| crystal | space group | case | theory | calculated band gap [eV] | experiment |
|---|---|---|---|---|---|
| ZrPdGa | P-6m2 | constrained to the NbPdGa lattice | HSE06 | 0.00 | - |
| Pd3PtAg2S6 | P-3m1 | at 8 gigapascals | B1WC | 0.93 | - |
| LaScO3 | P21/m | - | HSE06 | 5.33 | LaScO3 (Pnma): band gap = 6.0 eV (onset of optical conductivity) |
| SrRh2B2N | I4/mmm | at 2.5 GPa | LAK | 0.00 | - |
| CaRuGa2 | P4/mmm | - | SOGGA11 | 0.00 | - |
| InGa2 | I4/mmm | - | HSE06 | 0.00 | - |
| CsY2TlTe4 | P-6m2 | - | SCAN | 1.42 | - |
| NiNbP2 | P63/mmc | - | LDA | 0.00 | - |